Calculated properties

## rhombohedral MgSn(CO<sub>3</sub>)<sub>2</sub> (R-3)
HSE06 results
cell volume per atom: 11.5 A^3/atom

## NaSc2Ta2N5 (R-3m)
r2SCAN+rVV10 results
cell volume per atom: 11.2 A^3/atom

## Eu6TeO12 (R-3)
r2SCAN results
cell volume per atom: 14.4 A^3/atom

## orthorhombic ScGaTe<sub>3</sub> (Cmc2<sub>1</sub>)
r2SCAN results
cell volume per atom: 32.4 A^3/atom

## hexagonal Tc<sub>3</sub>NiPd<sub>2</sub> (P6<sub>3</sub>/mmc)
r2SCAN results
cell volume per atom: 13.8 A^3/atom

## triclinic Na<sub>7</sub>Mg<sub>8</sub>Au<sub>7</sub>HfSn<sub>3</sub>Sb<sub>2</sub>O<sub>28</sub> (P1)
r2SCAN results
cell volume per atom: 12.3 A^3/atom

## cubic Zn<sub>2</sub>Mn<sub>3</sub>O<sub>8</sub> (P4<sub>3</sub>32)
r2SCAN+U results
cell volume per atom: 10.5 A^3/atom

## W4Mo4Re3Si22 (Cm)
r2SCAN results
cell volume per atom: 13.3 A^3/atom

## triclinic Cs<sub>2</sub>NaTaTe<sub>4</sub> (P-1)
r2SCAN+rVV10 results
cell volume per atom: 43.0 A^3/atom

## cobalt blue (CoAl<sub>2</sub>O<sub>4</sub>)
r2SCAN+U+rVV10 results
cell volume per atom: 9.5 A^3/atom

## orthorhombic VAlGe (Fdd2)
r2SCAN+rVV10 results
cell volume per atom: 14.4 A^3/atom

## tetragonal AgZn<sub>2</sub>GaSe<sub>4</sub> (I-42m)
r2SCAN+rVV10 results
cell volume per atom: 23.4 A^3/atom

## 2H-tantalum disulphide (P6<sub>3</sub>/mmc)
r2SCAN+rVV10 results
cell volume per atom: 19.7 A^3/atom
expt.: volume = 19.18 Å³/atom (diffraction)

## monoclinic GdAg<sub>12</sub>Cd<sub>11</sub>Ga<sub>12</sub>AsTe<sub>35</sub> (Cm)
r2SCAN+rVV10 results
cell volume per atom: 31.6 A^3/atom

## NaCo2O4 (R-3m)
r2SCAN results
cell volume per atom: 10.6 A^3/atom

## Pb9TiO11 (P4)
r2SCAN+rVV10 results
cell volume per atom: 18.1 A^3/atom

## tetragonal La<sub>7</sub>Pt<sub>4</sub>Sn<sub>2</sub> (I4cm)
r2SCAN results
cell volume per atom: 28.6 A^3/atom

## CsBaBi2Nb3O12 (Cm)
r2SCAN results
cell volume per atom: 15.9 A^3/atom

## orthorhombic gallium antimonate (P2<sub>1</sub>2<sub>1</sub>2)
r2SCAN+rVV10 results
cell volume per atom: 10.5 A^3/atom

## antifluorite dipotassium selenide (Fm-3m)
HSE06 results
cell volume per atom: 38.1 A^3/atom
expt.: volume = 37.69 Å³/atom (diffraction)

## Sr39LaCu15CdO64 (P1)
r2SCAN+U results
cell volume per atom: 14.3 A^3/atom

## Sr2Ca5Zn2As2Se6 (P-3m1)
r2SCAN+rVV10 results
cell volume per atom: 25.2 A^3/atom

## Lu2MoO6 (C2/c)
r2SCAN results
cell volume per atom: 12.2 A^3/atom

## triclinic AuSi<sub>7</sub>(P<sub>2</sub>O<sub>7</sub>)<sub>8</sub> (P-1)
r2SCAN results
cell volume per atom: 11.7 A^3/atom